ordered PbS0.4Se0.4Te0.2 (R3m), uniaxial strain ∥ [0001]: +2%, transverse dimensions constant by HLE16 => theoretical E_gap 1.5 eV
Pd3Au (I4/mmm), lattice fixed to that of AuCu3 by HSE => theoretical E_gap 0.0 eV
VNbN2 (P3m1), lattice fixed to that of NbAlN2 by HSE => theoretical E_gap 0.0 eV
GaLuTe3 (Cmc21) by rVV10 => theoretical E_gap 0.2 eV
SrLiSb (P4/nmm) by SOGGA => theoretical E_gap 0.5 eV
InAl3N3Sb (Pm) by HSE => theoretical E_gap 0.0 eV
ordered Ba0.5Ca0.5I2 (Cmmm) by HSE12+SOC => theoretical E_gap 4.5 eV
ordered Cd0.2Mg0.8S0.8Se0.2 (I-4m2), -4.5% (110) biaxial strain by DD-r2SCANH => theoretical E_gap 4.5 eV
Tl2MgBaCl6 (R-3) by DSH => theoretical E_gap 6.6 eV
SnZrBa2O6 (R-3) by MS-PBEl => theoretical E_gap 4.3 eV; vs observed: BaZr0.5Sn0.5O3 (alloy, Pm-3m): band gap = 4.2 eV (UV-vis diffuse reflectance at room temperature)
Zr3SSe5 (P3m1), +2% (0001) biaxial strain by WC => theoretical E_gap 0.4 eV
magnesium selenide (MgSe) (P42/mnm) by r2SCAN+D3(BJ) (remark: doubtful: the cell's symmetry or starting geometry may have kept it from a lower structure) => theoretical E_gap 3.4 eV; vs observed: MgSe (zincblende, F-43m): band gap = 4.0 eV
ZnCd2CaSe4 (R3m), pressurized to 2 GPa by MS2 => theoretical E_gap 1.2 eV
Na2FrAsSe4 (I-42m) by HSE => theoretical E_gap 2.4 eV
ThSrBr6 (R-3), +2% (0001) biaxial strain by optB88-vdW => theoretical E_gap 3.9 eV
Hg2Mg4Se4TeS (Cm) by HSE12 => theoretical E_gap 1.7 eV
ordered TiGe0.5Si1.5 (P4/mmm), lattice fixed to that of W2GeSi3 by HSE => theoretical E_gap 0.0 eV
Cu2GaPSe4 (I-42m) by DFT-LDA => theoretical E_gap 0.0 eV
ordered InP0.25As0.25Sb0.5 (Pmm2), +1% (001) biaxial strain by optPBE-vdW => theoretical E_gap 0.0 eV
ordered Rb0.5Li2.5H2At (C222) by optB88-vdW => theoretical E_gap 3.2 eV
Zr3Cd2O8 (C2/m) by PBE0 => theoretical E_gap 5.6 eV
Ga2InAg (Pmm2), lattice fixed to that of AgInSn2 by v2-sregTM => theoretical E_gap 0.0 eV
ordered Cd0.4Hg0.4Zn0.2Se (Cm) by HSE => theoretical E_gap 0.8 eV
chlorine monofluoride (ClF) (P21/c) by DFT-LDA => theoretical E_gap 1.5 eV